Simulation summary

[DFT-r2SCAN] GdPd2Ga3 (P6/mmm), on the lattice of GdPd2Al3: net magnetic moment μ = 1.21 μB/atom
[PET-OMat-S (machine-learned potential)] Pt2AuSn4 (R-3m), +3% biaxial strain in the (0001) plane: atomic volume = 23.7 Å^3/atom
[DFT-PBEsol] WSe3 (P4/mbm): crystal density = 4.953 g/cc, average nearest-neighbor distance = 2.295 Å, cell length a = 11.98 Å, c lattice constant = 3.931 Å, Se-site bond distance averaged over the first neighbor shell = 2.840 Å
[DFT-HSE06] NbMo3Se2Te6 (P3m1): theoretical bandgap energy = 0.00 eV
[DFT-PBEsol] Sn3MoSe2Te6 (P3m1): density of states within about 0.4 eV of the Fermi energy = 0.522 states/eV per atom
[DFT-r2SCAN] Nb2NiBi (P21/m), ε_biax = -0.5% in the (010) plane: longest Ni–neighbour distance in the first coordination sphere = 2.652 Å, strain component in the direction normal to (010) = 0.638 %
[DFT-PBEsol] AuAl (P21/m), uniaxial [001] strain of +1.5%: density of states within about 0.2 eV of the Fermi energy = 0.236 states/eV per atom, tension-positive uniaxial stress = 2.018 GPa
[DFT-HSE06] AlPb2TaO6 (Fm-3m): theoretical lowest direct band-gap energy E_dir = 3.773 eV
[SevenNet-l3i5 (machine-learned potential)] Ta2WCo5Ni4 (Pmm2): lowest q = 0 optical phonon frequency ν_opt (minus sign if imaginary) = 72.04 cm⁻¹
[DFT (LDA)] TiVIr6 (P-6m2): atomic volume = 13.7 Å^3/atom
[SevenNet-l3i5 (machine-learned potential)] GeBi2S4 (I-4m2) (remark: without LO-TO splitting): highest phonon wavenumber at q = 0 (without LO–TO splitting) = 214 cm⁻¹
[SevenNet-0 (machine-learned potential)] Ru9Pt (P-6m2) (remark: without LO-TO splitting): highest phonon wavenumber at q = 0 (without LO–TO splitting) = 240 cm⁻¹
[DFT-HSE06] SrCuSe2 (Cmcm): theoretical bandgap energy = 0.00 eV
[DFT (LDA)] Ag3BiSe4 (P-43m): density of states within about 0.2 eV of the Fermi energy = 0.553 states/eV per atom
[DFT-PBEsol] InGa6P3As4 (R3m), +3% biaxial strain in the (0001) plane: CBM effective mass = 0.05 mₑ
[DFT-r2SCAN] NaCuMnSe2 (Cm), ε_biax = -0.8% in the (001) plane (remark: doubtful): harmonic mean of the directional hole effective masses = 0.441 mₑ
[DFT-HSE06] InAlSb2 (R3m), +2% biaxial strain in the (0001) plane: theoretical bandgap energy = 0.81 eV
[LAK] MgNbCo2 (Fm-3m): net magnetic moment μ = 0.30 μB/atom
[r²SCAN+D3(BJ)] C6H6IP (P21/m): CBM effective mass = 1.30 mₑ
[DFT-r2SCAN] IrCuAl2 (Cmme), uniaxial [010] strain of -1.6%: cell length a = 5.091 Å, b lattice parameter = 7.926 Å, c lattice constant = 5.225 Å, crystal density = 9.757 g/cc, average nearest-neighbor distance = 2.531 Å, d_min(Al–first shell) = 2.523 Å [measured: IrCuAl2 (Cmme): a = 5.065 Å (X-ray powder diffraction, on the paper's own axes)]
[optB88-vdW] Ni5PdIn2 (I4/mmm): net magnetic moment μ = 0.16 μB/atom
[DFT-HSE06] La2CrRu3P4 (P-4m2) (remark: doubtful): theoretical bandgap energy = 0.00 eV
[DFT-HSE06] LuSeH (P-6m2): strong-absorption edge at α = 10 × 10⁴ cm⁻¹ = 3.855 eV, reflectance at 589 nm = 23.76 %, index of refraction n for 589 nm light = 2.902, k at 589 nm = 0.000, index of refraction n for 193 nm light = 2.669, k at 193 nm = 2.387
[DFT-r2SCAN] AgAuGa2Se4 (I-4), uniaxial [100] strain of +1.5%: total energy per atom referenced to zero strain = 0.636 meV/atom, tension-positive uniaxial stress = 0.567 GPa